With MACE-MPA-0 (machine-learned potential), we obtain for CdPbSn (Fmmm, no. 69) a V/N of 28.2 Å³/atom.
In experiments on NbC (Fm-3m), the volume is 11.16 Å³/atom (diffraction). Calculations on rock-salt NbC (Fm-3m) with PBE yield a V/N of 11.3 Å³/atom.
With PET-OMAD-S (machine-learned potential), we obtain for YScInN3 (P-3m1, no. 164) (P-3m1 configuration, 0% heteroatomic pairs) a V/N of 12.6 Å³/atom.
Calculations on GaAlNAs (Pmm2) with LDA yield a V/N of 15.7 Å³/atom.
As measured, LiCoO2 (R-3m) has a volume of 8.06 Å³/atom (diffraction). Calculations on HT-lithium cobalt dioxide with LDA yield a V/N of 7.6 Å³/atom.
Calculations on Ta3VO10 (Pm, no. 6) (external pressure of 4 GPa) with PBEsol yield a V/N of 11.5 Å³/atom.
Calculations on CdCu3O4 (Pm, no. 6) with PET-OMat-S (machine-learned potential) yield a V/N of 12.5 Å³/atom.
In experiments on unstrained NiSi (Pnma), the volume is 12.15 Å³/atom (diffraction). Calculations on MnP-type nickel monosilicide (biaxially strained by -1% in the (001) plane) with PET-OMAD-S (machine-learned potential) yield a V/N of 11.7 Å³/atom.
With PBE, we obtain for YPd3N2I2 (Cc, no. 9) (biaxially strained by -1.5% in the (001) plane) a V/N of 22.8 Å³/atom.
In the lab, PtSb2 (Pa-3) shows a volume of 22.28 Å³/atom (diffraction). Calculations on pyrite-type platinum diantimonide (Pa-3, no. 205) with PBEsol yield a V/N of 22.5 Å³/atom.
Calculations on Zr2N2O (P1, no. 1) (under uniaxial strain of -3% in the [001] direction) with CHGNet 0.3.0 (machine-learned potential) yield a V/N of 13.0 Å³/atom.
Calculations on MgTaNbO6 (P42nm) (+0.75% biaxial strain in the (001) plane) with PBEsol yield a V/N of 11.5 Å³/atom.
With SevenNet-l3i5+D3(BJ) (machine-learned potential), we obtain for KAlZr2O6 (Amm2, no. 38) a V/N of 18.3 Å³/atom.
Calculations on HfVGe2 (R-3m) with PET-OMat-S (machine-learned potential) yield a V/N of 17.8 Å³/atom.
Calculations on Fe4Ni (R-3m, no. 166) (external pressure of 6 GPa) with SevenNet-0 (machine-learned potential) yield a V/N of 10.5 Å³/atom.
Experimentally, NaBiO2 (C2/c) has a volume of 15.60 Å³/atom (diffraction). With PBE, we obtain for NaBiO2 (C2/c, no. 15) a V/N of 16.2 Å³/atom.
Calculations on Pb2CuTeO6 (I4/m) (+2% biaxial strain in the (001) plane) with PBEsol yield a V/N of 13.0 Å³/atom.
Calculations on LaPbAlNbO6 (F-43m) (-4.5% biaxial strain in the (001) plane) with r2SCAN yield a V/N of 11.6 Å³/atom.
Calculations on CaSnPbCl6 (P312, no. 149) (biaxially strained by -2.4% in the (0001) plane) with PBEsol yield a V/N of 28.8 Å³/atom.
In experiments on PtSi (Pnma), the volume is 14.79 Å³/atom (diffraction). With PBEsol, we obtain for orthorhombic platinum monosilicide (Pnma, no. 62) a V/N of 14.9 Å³/atom.
Calculations on Sr3SnI8 (P3m1) with rev-vdW-DF2 yield a V/N of 44.0 Å³/atom.
With PBE, we obtain for In5N2Sb3 (I-4m2) (+0.8% biaxial strain in the (001) plane) a V/N of 27.0 Å³/atom.
Calculations on SnGeCS (R3m) (at 4 GPa) with PBEsol yield a V/N of 17.9 Å³/atom.
Calculations on ordered Hg0.25Zn0.75Te (P3m1, no. 156) with Stillinger-Weber (force field) yield a V/N of 29.6 Å³/atom.
With PET-OMat-S (machine-learned potential), we obtain for SrGeP2 (P3m1, no. 156) a V/N of 29.0 Å³/atom.
With PET-MAD-S 1.6 (machine-learned potential), we obtain for ordered K1.5Li1.5P0.5As0.5 (R3m, no. 160) (biaxially strained by +1.6% in the (0001) plane) a V/N of 28.0 Å³/atom.
Calculations on In4HfGeSi2O14 (Cm, no. 8) with PBEsol yield a V/N of 13.0 Å³/atom.
Calculations on ordered Zn0.5Cd0.5SnO3 (Cm, no. 8) with PBE yield a V/N of 14.2 Å³/atom.
In the lab, Ge (Fd-3m) shows a volume of 22.63 Å³/atom (298 K, diffraction). Calculations on 4H-germanium (P63/mmc, no. 194) with PBE yield a V/N of 24.1 Å³/atom.
With PBEsol, we obtain for ordered Si0.5Ge0.25Sn0.25 (P-4m2, no. 115) (biaxially strained by -1% in the (110) plane) a V/N of 23.8 Å³/atom.
As measured, unstrained NbO2 (I41/a) has a volume of 11.71 Å³/atom (diffraction). Calculations on niobium(IV) oxide (C2/m, no. 12) (biaxially strained by +2.4% in the (100) plane) with PBEsol yield a V/N of 13.4 Å³/atom.
Calculations on ordered Ga0.2Al0.8Sb (Imm2, no. 44) with PET-OMAD-S (machine-learned potential) yield a V/N of 29.0 Å³/atom.